Computed values

formula & symmetry & system & method & remark & volume [Å3/atom] & observed \\
\hline
Cd4STe3 & I-42m & - & r²SCAN+D4+SOC & - & 32.1 & - \\
BaRh2Zn3 & P6/mmm & - & PBEsol & - & 18.3 & - \\
Cs2RuBr5Cl & I4mm, No. 107 & - & MACE-MPA-0 (machine-learned potential) & - & 36.6 & - \\
CsAuCaTe2 & Cmme, No. 67 & - & HSE06 & - & 41.4 & - \\
Al2B4N5Sb & R3 & - & r²SCAN & - & 9.8 & - \\
ordered In0.4Ga0.4Al0.2As & R3m, No. 160 & - & r²SCAN+D3(BJ)+SOC & - & 24.7 & - \\
Mg4ZnHgO6 & C2/m, No. 12 & - & r²SCAN & - & 10.3 & - \\
Ta4Ti2C3 & P3m1 & - & r²SCAN+SOC & - & 13.5 & - \\
MgCu2Zn4 & I4/mmm, No. 139 & - & PBEsol & - & 14.0 & - \\
BaBiO2Br & I4mm, No. 107 & - & r²SCAN+D3(BJ) & - & 22.3 & - \\
Ga2Al3P4As & Imm2 & at 4 GPa & HSE06 & - & 20.1 & - \\
SnSTe & C2/m, No. 12 & (100) plane strained biaxially by -0.8% & rVV10 & - & 29.2 & - \\
Pt2CuAl & P4/mmm & - & r²SCAN & - & 13.7 & - \\
Au5Cu & P4/mmm, No. 123 & - & r²SCAN & - & 16.5 & - \\
ordered Zr0.5Hf0.5GeSb & P4mm, No. 99 & - & optB86b-vdW & - & 21.0 & - \\
orthorhombic NiGe & Pnma & - & SevenNet-0 (machine-learned potential) & - & 13.6 & volume 13.40 Å³/atom (diffraction) \\
MgHgZnSe3 & P3m1, No. 156 & (11-20) plane strained biaxially by -1% & PBEsol & - & 25.4 & - \\
wurtzite GaN & P63mc & - & PBEsol+D3 & - & 11.3 & volume 11.52 Å³/atom (diffraction) \\
ordered In0.5Al0.5P0.25As0.75 & P-4m2, No. 115 & (110) plane strained biaxially by +1% & PBEsol+D4 & - & 24.5 & - \\
BaLaAg2Sb2 & P-3m1 & - & r²SCAN & - & 29.5 & - \\
SnSi5 & I-4m2, No. 119 & +2.4% strain applied along the [110] axis & PBEsol & - & 22.4 & - \\
Cs2AgCl7 & I4/mmm, No. 139 & +2.4% strain applied along the [001] axis & MACE-MPA-0 (machine-learned potential) & - & 34.8 & - \\
CdSiP2 & I-42d, No. 122 & +1.5% strain applied along the [100] axis & PBEsol & - & 21.0 & - \\
PbWO3 & Pm-3m, No. 221 & - & LDA & - & 12.5 & - \\
Sc3Pd2Pt & P4/mmm, No. 123 & - & MACE-MPA-0 (machine-learned potential) & - & 18.1 & - \\
Ca2Rh2Ag & C2/m, No. 12 & - & r²SCAN & - & 21.0 & - \\
Y3N2 & P-3m1, No. 164 & - & optB88-vdW & - & 18.3 & - \\
Ba2OsBiO6 & R-3, No. 148 & - & B3LYP & not the ground state & 15.8 & - \\
MgCuAl & I4mm, No. 107 & - & r²SCAN & - & 15.6 & - \\
HgPt3Al8 & Pm-3m & - & PBEsol & - & 17.8 & - \\
Ag2GeS3 & Cc, No. 9 & (010) plane strained biaxially by +0.5% & r²SCAN & - & 22.3 & unstrained Ag2GeS3 (Cmc21): volume 22.06 Å³/atom (diffraction) \\
Na2PbI4 & Cmmm, No. 65 & - & PET-OMAD-S (machine-learned potential) & - & 37.8 & - \\